Simulation summary

r²SCAN run on C9GdHf16N36V [P3] finished: bulk modulus = 171 GPa
r²SCAN run on Co3Ni2O8 [C2/m] finished: bulk modulus = 183 GPa
r²SCAN run on S4Sc4Se [C2/m] finished: bulk modulus = 73 GPa
r²SCAN run on Br4F4InRb7 [R3m] finished: bulk modulus = 19 GPa
r²SCAN run on Cs7Ge6KO35TeTi6Zr4 [P1] finished: bulk modulus = 52 GPa
r²SCAN+rVV10 run on Al7As7Ga6MoSSb6 [R3] finished: bulk modulus = 63 GPa
r²SCAN+U+rVV10 run on K2Mo2O10W [P2_12_12_1] finished: bulk modulus = 36 GPa
r²SCAN run on NaLiF2 [Pnma] finished: bulk modulus = 57 GPa
GGA-PBEsol run on CoPd5Te4 [C2] finished: bulk modulus = 101 GPa
r²SCAN run on BaBeF4O2Si [P2_1] finished: bulk modulus = 26 GPa
r²SCAN run on F36Ga8GdIn3 [P3] finished: bulk modulus = 38 GPa
r²SCAN run on Zr14N15 [P-3m1] finished: bulk modulus = 244 GPa
r²SCAN run on Al4MnNi3 [Cmmm] finished: bulk modulus = 141 GPa
r²SCAN run on Au3InSn [Pmmn] finished: bulk modulus = 86 GPa
r²SCAN+rVV10 run on AgCo2Se4 [Fd-3m] finished: bulk modulus = 97 GPa
r²SCAN+D4 run on Sb2Te3 [Pnma] finished: bulk modulus = 22 GPa [experiment: Sb2Te3 (R-3m): bulk modulus = 30.2 GPa (powder, high-pressure X-ray diffraction)]
r²SCAN run on B4Pm [P4/mbm] finished: bulk modulus = 182 GPa
r²SCAN run on Ti3CuO [Cmcm] finished: bulk modulus = 172 GPa
r²SCAN+rVV10 run on MgRu3Si4 [P-1] finished: bulk modulus = 198 GPa
r²SCAN run on B5Hf2PbZr [Cmmm] finished: bulk modulus = 144 GPa
GGA-PBEsol run on CoSi4 [P4/mmm] finished: bulk modulus = 153 GPa
r²SCAN run on Ge4Li10O20SiSr5 [P1] finished: bulk modulus = 90 GPa
r²SCAN+rVV10 run on Ag5BiCs12CuTa5Te24 [F222] finished: bulk modulus = 16 GPa
r²SCAN+rVV10 run on Cs2S2 [Pbam] finished: bulk modulus = 18 GPa
r²SCAN run on FeGa5 [I4/mcm] finished: bulk modulus = 83 GPa
r²SCAN run on Ba4Mg3Na8O32P8Zn [P-1] finished: bulk modulus = 89 GPa
r²SCAN run on MnCoSb2 [P-3m1] finished: bulk modulus = 88 GPa
r²SCAN run on α-NaO3V finished: bulk modulus = 37 GPa
r²SCAN run on Ag3KO24Ru2S6 [P-1] finished: bulk modulus = 30 GPa
r²SCAN+rVV10 run on I6SnV2 [P-3m1] finished: bulk modulus = 19 GPa
r²SCAN+rVV10 run on O12Rb4Si5 [P-4] finished: bulk modulus = 11 GPa
r²SCAN+U run on Ca3HMn4NaO23Si8 [P1] finished: bulk modulus = 95 GPa